Simulation summary

compound	space group	case	experiment	functional	remark	volume [Å³ per atom]
α-SnS	Pnma	-	volume = 24.19 Å³/atom (diffraction)	optB88-vdW	-	25.9
silicon carbide	P6₃mc	input structure: variant 1 in space group P63mc	SiC (R3m): volume = 10.34 Å³/atom (diffraction)	EDIP (force field)	-	10.4
ordered AgIn₀.₅Ga₀.₅Te₂	Fmm2	uniaxially strained by +2.4% along [010]	-	DFT (LDA)	-	30.7
La₂MoAl₈	P4/mmm	-	-	MACE-MPA-0 (machine-learned potential)	-	20.9
PbSnSTe	P21/m	-	-	DFT-PBEsol	-	28.1
rhombohedral lanthanum orthoferrite	R3̄c	ferromagnetic	LaFeO3 (Pnma): volume = 12.14 Å³/atom (275 K, diffraction)	DFT-PBE	-	11.9
DyBi₂O₄I	P4/mmm	-	volume = 18.23 Å³/atom (diffraction)	SevenNet-l3i5 (machine-learned potential)	-	19.0
Cu₄AgCl₅	Immm	-	-	PW91	doubtful: it relaxed to a cell whose proportions differ from the given one's by over 8%	17.7